Computed values

orthorhombic InCdBr3 [Pnma], bromine-site sulfur (SBr) (2-fold site), 1 in 24 by DFT-HSE06 => computed largest gap near EF 1.272 eV, computed gap between the highest occupied and lowest unoccupied levels 1.272 eV, total magnetic moment per cell 1 Bohr magnetons, largest atomic spin magnetic moment 0.260 Bohr magnetons
CaSnN2 [I-42d], P substituting for N, 1 in 16 by rSCAN => computed largest gap near EF 1.544 eV, computed gap between the highest occupied and lowest unoccupied levels 1.544 eV; vs experimental value: undoped CaSnN2 (R-3m): band gap = 2.3 eV (UV-vis diffuse reflectance)
triclinic CdHg6Te7 [P1], neutral cadmium on the mercury site (CdHg) (site 4 of 6), 28-atom cell by DFT-HSE06 => computed largest gap near EF 0.300 eV, computed gap between the highest occupied and lowest unoccupied levels 0.300 eV
monoclinic MgCd2Hg2Te5 [Cm] by DFT-HSE06 => computed largest gap near EF 0.838 eV, computed gap between the highest occupied and lowest unoccupied levels 0.838 eV
orthorhombic antimony(III) sulfide, sulfur-site selenium (SeS) (3-fold site), 1 in 24 by MGGAC => computed largest gap near EF 1.735 eV, computed gap between the highest occupied and lowest unoccupied levels 1.735 eV; vs experimental value: undoped Sb2S3 (Pnma): band gap = 1.7 eV (0 K)
rhombohedral Rb2ScInBr6 [R-3] by HSE03 => computed largest gap near EF 3.356 eV, computed gap between the highest occupied and lowest unoccupied levels 3.356 eV
monoclinic Ca2LaRuO6 [Pc], calcium-site sodium (NaCa) (6-fold site), 1 in 8 by DFT-HSE06 (remark: not the ground state; doubtful) => computed largest gap near EF 1.020 eV
tetragonal strontium molybdate(VI), strontium-site indium (InSr), 1 in 4 by DD-r²SCANH => computed largest gap near EF 3.231 eV, computed gap between the highest occupied and lowest unoccupied levels 1.737 eV, total magnetic moment per cell 1 Bohr magnetons, largest atomic spin magnetic moment 0.502 Bohr magnetons
tetragonal ordered Sn0.2Si0.8 [I-4m2], silicon-site arsenic (AsSi) (site 5 of 5), 1 in 40 by DFT-HSE06 => computed largest gap near EF 0.399 eV, computed gap between the highest occupied and lowest unoccupied levels 0.000 eV
trigonal Ga8TeSe5S2 [P3m1] by HSE06+D3(BJ) => computed largest gap near EF 1.250 eV, computed gap between the highest occupied and lowest unoccupied levels 1.250 eV
GaSe [P-6m2], Na substituting for Ga (site 1 of 2), 1 in 16 by HSE06+D3(BJ) => computed largest gap near EF 0.833 eV, computed gap between the highest occupied and lowest unoccupied levels 0.833 eV; vs experimental value: undoped GaSe (P-6m2): band gap = 2.0 eV (300 K)
molybdite (molybdic oxide), molybdenum-site iron (FeMo), 25% Fe by DFT-HSE06 (remark: doubtful) => computed largest gap near EF 0.800 eV; vs experimental value: undoped MoO3 (orthorhombic layered, Pnma): band gap = 3.0 eV
tetragonal MgHgZn2S4 [I-42m], sulfur-site selenium (SeS), 1 in 16 by HSEsol => computed largest gap near EF 2.544 eV, computed gap between the highest occupied and lowest unoccupied levels 2.544 eV
rhombohedral AgF2H [R-3m] by mBJ => computed largest gap near EF 4.694 eV, computed gap between the highest occupied and lowest unoccupied levels 4.694 eV
rhombohedral Rb3NbSeTe3 [R3m], neutral selenium on the tellurium site (SeTe), 32-atom cell by DFT-HSE06 => computed largest gap near EF 1.976 eV, computed gap between the highest occupied and lowest unoccupied levels 1.976 eV
LiHAlPO5 [P-1], Sn substituting for P, 1 in 4 by DFT-HSE06 => computed largest gap near EF 3.639 eV, computed gap between the highest occupied and lowest unoccupied levels 2.508 eV, total magnetic moment per cell 1 Bohr magnetons, largest atomic spin magnetic moment 0.797 Bohr magnetons
monoclinic strontium orthogermanate [P21/c], germanium-site indium (InGe), 1 in 4 by DFT-HSE06 => computed largest gap near EF 2.610 eV, computed gap between the highest occupied and lowest unoccupied levels 2.610 eV, total magnetic moment per cell 1 Bohr magnetons, largest atomic spin magnetic moment 0.586 Bohr magnetons
monoclinic strontium tungsten oxide [C2/c], strontium-site calcium (CaSr), 1 in 4 by DFT-PBEsol => computed largest gap near EF 4.245 eV, computed gap between the highest occupied and lowest unoccupied levels 4.245 eV
AgAlSiTe4 [I-4], neutral Si vacancy, 35-atom cell by DFT (LDA) => computed largest gap near EF 0.912 eV, computed gap between the highest occupied and lowest unoccupied levels 0.912 eV
hexagonal Li10N3Br [P-6m2], neutral missing lithium atom (VLi) (12-fold site), 28-atom cell by sX-LDA (remark: doubtful) => computed largest gap near EF 0.239 eV
monoclinic AuGa5Te8 [C2] by DFT-HSE06 => computed largest gap near EF 0.620 eV, computed gap between the highest occupied and lowest unoccupied levels 0.620 eV
zinc(II) oxide, zinc-site platinum (PtZn), 1 in 18 by DFT-PBEsol => computed largest gap near EF 0.229 eV, computed gap between the highest occupied and lowest unoccupied levels 0.229 eV; vs experimental value: undoped ZnO (P63mc): band gap = 3.37 eV (300 K)
Tl3PO4 [P63] by HISS => computed largest gap near EF 3.842 eV, computed gap between the highest occupied and lowest unoccupied levels 3.842 eV
chalcopyrite magnesium silicon arsenide, silicon-site zinc (ZnSi), 1 in 10 by DFT-PBEsol => computed largest gap near EF 0.963 eV, computed gap between the highest occupied and lowest unoccupied levels 0.000 eV; vs experimental value: undoped MgSiAs2 (I-42d): optical gap = 1.83 eV (at an unstated temperature)